Simulation summary

Task: estimate the r2SCAN+SOC result for Y2Si3Ge3 [C2/m] (2/2 superlattice).
Answer: DOS near EF (about ±0.4 eV) 0.327 states/eV per atom

Q: What does PET-OMAD-S (machine-learned potential) give for Ti2ZrHfGe2 [P4mm] (1/1 superlattice)?
A: The heat of formation is -0.79 eV per atom.

Q: What does hybrid DFT (HSE06) give for Zn2HfSnO6 [R3] (1 + 1 superlattice)?
A: The average volume per atom is 11.4 Å^3/atom.

Task: estimate the LAK result for a sheet of CrSCl (two layers, parallel, Cl over Cr).
Answer: highest spin magnetic moment among all atomic sites 3.093 μ_B

Q: What does TM give for AlNiCoZrY [Pmm2] (1/1 superlattice)?
A: The DOS near EF (about ±0.4 eV) is 0.939 states/eV per atom.

Task: estimate the r2SCAN+rVV10 result for a sheet of Pb2Bi2S5 (two layers, parallel, S over a deeper S).
Answer: CBM depth below vacuum 5.20 eV

Q: What does DFT-PBEsol give for Ni2PtPdGe2 [P21/m] (2/2 superlattice)?
A: The heat of formation is -0.47 eV per atom.

Task: estimate the LDA (VWN) result for SnBa6GeO2 [P4/mmm] (1/1 superlattice).
Answer: computed band gap 0.00 eV

Task: estimate the PET-MAD-S 1.6 (machine-learned potential) result for Bi4InAlSr2 [Pmma] (2/2 superlattice).
Answer: bulk modulus K 35 GPa

Q: What does MACE-MPA-0 (machine-learned potential) give for tetragonal barium titanium oxide [P4mm]?
A: The average volume per atom is 13.4 Å^3/atom.
In experiments on BaTiO3 (P4mm), the volume is 12.85 Å³/atom (diffraction).

Q: What does DD-r2SCANH give for MgCaRb2Sb2 [P-4m2]?
A: The computed band gap is 2.21 eV.

Task: estimate the TM result for zinc-blende ZnSe.
Answer: mh* (harmonic average over directions) 0.256 m0
As measured, it has a hole mass of 0.6 m_e (zincblende).

Task: estimate the rMS-RPBEl result for CrB-type YGe [Cmcm] (remark: doubtful: it includes the strain energy of another functional's geometry).
Answer: heat of formation -0.95 eV per atom

Task: estimate the hybrid DFT (HSE06) result for CuNiLa2As2 [P-6m2].
Answer: average volume per atom 21.0 Å^3/atom

Task: estimate the DFT (LDA) result for AgInSeS [R3m] (1 + 1 superlattice).
Answer: computed band gap 0.00 eV

Q: What does r2SCAN+D4 give for an isolated sheet of GaSe (gallium(II) selenide) (parallel-stacked bilayer with Se directly above non-interfacial Se)?
A: The binding energy per unit area between the two layers is 0.212 J m⁻².